Calculated properties

1. PbSiS2F2 (Pmn21): rev-vdW-DF2 cell volume per atom 20.6 Å³/atom
2. MoSeTe, ultrathin sheet, +2.4% equibiaxial in-plane strain: DFT-LDA (remark: without LO-TO splitting) maximum zone-center phonon frequency (no LO-TO splitting) 317 1/cm
3. YS (Fm-3m), on the lattice of LaS: PET-MAD-S 1.6 (machine-learned potential) G_Hill 31.89 GPa, E_Hill 76.18 GPa, elastic stiffness c11 92.30 GPa, elastic stiffness c12 16.17 GPa, elastic stiffness c44 28.33 GPa, Poisson's ratio (Voigt–Reuss–Hill average) 0.194; vs experiment: unstrained YS (Fm-3m): shear modulus 48.88 GPa (single crystal, isotropic average of ultrasonic single-crystal elastic constants), Young's modulus 125.5 GPa (single crystal, isotropic average of ultrasonic single-crystal elastic constants), C11 250 GPa, C12 20 GPa, C44 30 GPa; unstrained YS (NaCl type, Fm-3m): Poisson's ratio 0.284 (polycrystal)
4. CdSe (P3221): HSE06 hybrid DFT calculated direct gap E_g,dir 1.418 eV; vs experiment: CdSe (hexagonal, P63mc): band gap 1.74 eV
5. hexagonal-diamond Ge (P63/mmc), +2.4% uniaxial strain along [11-20]: DFT (PBEsol) strain energy E_s 4.575 meV/atom, uniaxial tensile stress (negative in compression) 2.679 GPa
6. Al4RhCo3 (Im-3m), -1.5% equibiaxial strain in (110): DFT (PBE) (remark: doubtful) strain energy E_s 7.064 meV/atom
7. ScAl3N4 (P-43m), at 4 GPa: DFT (PBEsol) cell volume per atom 11.2 Å³/atom
8. Ti2PbCaO6 (I4mm): mBJ (remark: doubtful) electron band mass 1.17 m_e
9. Pt5PdGe3 (Amm2), at 4 gigapascals: DFT (PBE) density of states N(E) averaged over approximately E_F ± 0.2 eV 0.224 states/eV per atom
10. ordered YCI0.5Br0.5, ultrathin sheet, uniaxial strain ε_xx = +2%, x ∥ shortest lattice vector: DFT (PBEsol) density of states N(E) averaged over approximately E_F ± 0.2 eV 0.299 states/eV per atom
11. SnPbCs2I6 (P4/mmm): DFT (PBEsol) electron band mass 0.14 m_e
12. ordered Ge0.5Sn0.5SSe, ultrathin sheet, +1.2% equibiaxial in-plane strain: DFT (PBEsol) ionization potential (IP) 5.91 eV
13. ordered In0.5Ga0.25Al0.25Sb (Fmm2), +0.75% equibiaxial strain in (001): DFT (PBE) strain energy E_s 0.609 meV/atom, mean in-plane normal stress in the tension-positive convention 0.441 GPa
14. ordered Sn0.75Si0.25 (P-4m2), -4.5% equibiaxial strain in (100): PET-OMAD-S (machine-learned potential) strain energy E_s 31.13 meV/atom, mean in-plane normal stress in the tension-positive convention -3.415 GPa
15. ZrCe2Se6 (P-3m1): DFT-LDA cell volume per atom 24.3 Å³/atom
16. CoRe2Ca3O9 (Cmcm): PBE+U length of lattice vector a 5.697 angstrom, cell length b 9.940 angstrom, lattice parameter c 13.19 angstrom
17. Al2SeS, sheet, +6% biaxial strain in its plane: revPBE (remark: doubtful) reciprocal of the direction-averaged inverse hole effective mass 1.788 m_e
18. ordered MgSn0.5Si0.5O3 (R3): SevenNet-0+D3(BJ) (machine-learned potential) lowest zone-centre optic mode frequency (negative when imaginary) 190.0 1/cm
19. 2H-CuAlO2 (P63/mmc): DFT (PBE) ΔE_f -2.08 eV atom⁻¹
20. SnCu4Ni (P63mc): DFT (PBE) cell volume per atom 13.6 Å³/atom
21. CoNbS4, sheet: DFT (PBE) electron affinity 5.23 eV
22. HCrO2 (Pm), uniaxial strain ε = +1.2% along [001]: SevenNet-l3i5 (machine-learned potential) (remark: doubtful) strain energy E_s 0.503 meV/atom, uniaxial tensile stress (negative in compression) 1.521 GPa
23. GeSi2O6 (C222): rigid-ion Morse (force field) cell volume per atom 14.9 Å³/atom
24. GaCuCl2Br2 (Cm): PET-MAD-S 1.6+D3(BJ) (machine-learned potential) ΔE_f -0.93 eV atom⁻¹